Calculated properties

Experimentally, CdTe (F-43m) has a highest zone-centre phonon of 141 cm⁻¹ (Raman scattering). At the r2SCAN meta-GGA level, wurtzite CdTe [P63mc] (remark: without LO-TO splitting) shows an ω_max(Γ) of 142 cm^-1. At the HSE06+D3(BJ) level, P₄O₂S₂TeSe [Cm] (remark: without LO-TO splitting) shows an ω_max(Γ) of 809 cm^-1. According to MACE-MPA-0 (machine-learned potential), NiPt₃Al₈ [Pm3̄m] (remark: without LO-TO splitting) has an ω_max(Γ) of 297 cm^-1. At the MACE-MPA-0 (machine-learned potential) level, AgInGeSe₄ [I4̄] (uniaxial [001] strain of +1.5%) (remark: without LO-TO splitting) shows an ω_max(Γ) of 233 cm^-1. At the r2SCAN meta-GGA level, InAlO3 [R3m] (remark: without LO-TO splitting) shows an ω_max(Γ) of 671 cm^-1. At the r2SCAN meta-GGA level, InGaAl3Sb5 [Imm2] (remark: without LO-TO splitting) shows an ω_max(Γ) of 333 cm^-1. At the rVV10 level, Ag₂WS₄ [I4̄2m] ([100] axis strained by +3%, remaining dimensions unchanged) (remark: without LO-TO splitting) shows an ω_max(Γ) of 426 cm^-1. At the GFN1-xTB (tight binding) level, Al₃P₂As [I4̄m2] (+1.5% biaxial strain parallel to (001), zero out-of-plane strain) (remark: without LO-TO splitting) shows an ω_max(Γ) of 388 cm^-1. At the HSE06 hybrid DFT level, La₃FeSb [P4mm] (remark: without LO-TO splitting) shows an ω_max(Γ) of 208 cm^-1. According to DFT (PBEsol), CdTl₄P₄S [R3m] (at a pressure of 0.5 GPa) (remark: without LO-TO splitting) has an ω_max(Γ) of 309 cm^-1. According to r2SCAN meta-GGA, In₄NAs₃ [Pmm2] (remark: without LO-TO splitting) has an ω_max(Γ) of 479 cm^-1. According to DFT (PBEsol), Na₂CaSnCl₆ [R3] (remark: without LO-TO splitting) has an ω_max(Γ) of 231 cm^-1. When unstrained InSe (gamma (layered), R3m) is measured, the highest zone-centre phonon is 227 cm⁻¹ (Raman). According to r²SCAN+D3(BJ), InSe [C2/m] ([001] axis strained by -4.5%, remaining dimensions unchanged) (remark: doubtful: it relaxed to a cell whose proportions differ from the given one's by over 8%; without LO-TO splitting) has an ω_max(Γ) of 227 cm^-1. At the DFT-LDA level, TaPd₂ [I4/mmm] (remark: without LO-TO splitting) shows an ω_max(Γ) of 222 cm^-1. According to PET-OMat-S (machine-learned potential), AuSiP₂ [P4̄m2] (remark: without LO-TO splitting) has an ω_max(Γ) of 468 cm^-1. At the PET-MAD-S 1.6 (machine-learned potential) level, HgZn₃SeTe₃ [R3m] (at a pressure of 1 GPa) (remark: without LO-TO splitting) shows an ω_max(Γ) of 217 cm^-1. At the r2SCAN meta-GGA level, SrCaPt₃Zn [R3m] (uniaxial [11̄00] strain of -0.75%) (remark: without LO-TO splitting) shows an ω_max(Γ) of 218 cm^-1. According to PET-OMAD-S (machine-learned potential), Zn₆SnO₈ [Fm3̄m] (remark: without LO-TO splitting) has an ω_max(Γ) of 571 cm^-1. According to rVV10, HgCdTe2 [P3m1] (on the lattice of PbCdTe2) (remark: without LO-TO splitting) has an ω_max(Γ) of 134 cm^-1. According to DFT (PBEsol), perovskite YScO₃ (remark: without LO-TO splitting) has an ω_max(Γ) of 658 cm^-1. According to DFT (PBEsol), Pb₂SnSe₂Te [P3̄m1] (biaxial ε∥ = +4.5%, (101̄0) plane) (remark: without LO-TO splitting) has an ω_max(Γ) of 133 cm^-1. According to SG4, GeSiCSn [Cc] (at a pressure of 10 GPa) (remark: without LO-TO splitting) has an ω_max(Γ) of 848 cm^-1. At the DFT (PBEsol) level, YTlSe₂ [P6₃/mmc] (biaxial ε∥ = +1%, (0001) plane) (remark: without LO-TO splitting) shows an ω_max(Γ) of 220 cm^-1. At the r2SCAN meta-GGA level, Cd₂Zn₂S₃Se [R3m] (remark: without LO-TO splitting) shows an ω_max(Γ) of 328 cm^-1.